With DFT-r2SCAN, we obtain for cubic RhZn (space group Pm3̄m) an average volume per atom of 13.3 Å³/atom. Calculations on CdTeO3 (space group Pnma) with r²SCAN+rVV10 yield an average volume per atom of 14.1 Å³/atom. With DFT-HSE06, we obtain for LuY2O4I (space group Amm2) an average volume per atom of 17.4 Å³/atom. With DFT-HSE06, we obtain for orthorhombic O₄PbW (space group Cmc2₁) an average volume per atom of 14.0 Å³/atom. Measurements on O4PbW (I41/a) find a volume of 14.91 Å³/atom (1 K, diffraction). With r²SCAN+U, we obtain for monoclinic Fe₃Li₅O₁₀Si₂ (space group C2) an average volume per atom of 8.5 Å³/atom. With DFT-PBE, we obtain for DyH2 (space group Fm-3m) an average volume per atom of 11.7 Å³/atom. Experimentally, it has a volume of 11.72 Å³/atom (diffraction). With DFT-r2SCAN, we obtain for La13Ni2Zn4 (space group Immm) an average volume per atom of 30.8 Å³/atom. With r²SCAN+U, we obtain for orthorhombic CrO₅Si₂ (space group Pmma) an average volume per atom of 14.1 Å³/atom. With r²SCAN+rVV10, we obtain for rhombohedral Bi₂FeTe₄ (space group R3̄m) an average volume per atom of 31.3 Å³/atom. With DFT-PBE, we obtain for monoclinic HfLuO₆Ta (space group Pc) an average volume per atom of 12.0 Å³/atom. Calculations on triclinic As₃Tc₂ (space group P1̄) with DFT-r2SCAN yield an average volume per atom of 16.5 Å³/atom. When it is measured, the volume is 16.36 Å³/atom (diffraction). Calculations on monoclinic Bi₃Na₅O₁₀ (space group C2/m) with DFT-r2SCAN yield an average volume per atom of 14.4 Å³/atom. With DFT-r2SCAN, we obtain for tetragonal Ac₂Cu₂O₅ (space group P4/mbm) an average volume per atom of 13.3 Å³/atom. Calculations on tetragonal Pt₂SnTb₂ (space group P4/mbm) with DFT-PBE yield an average volume per atom of 22.5 Å³/atom. Calculations on tetragonal Ba₄F₁₄Xe (space group I4/m) with DFT-HSE06 yield an average volume per atom of 15.5 Å³/atom. With DFT-r2SCAN, we obtain for monoclinic PS₆Tl₃ (space group C2) an average volume per atom of 27.7 Å³/atom.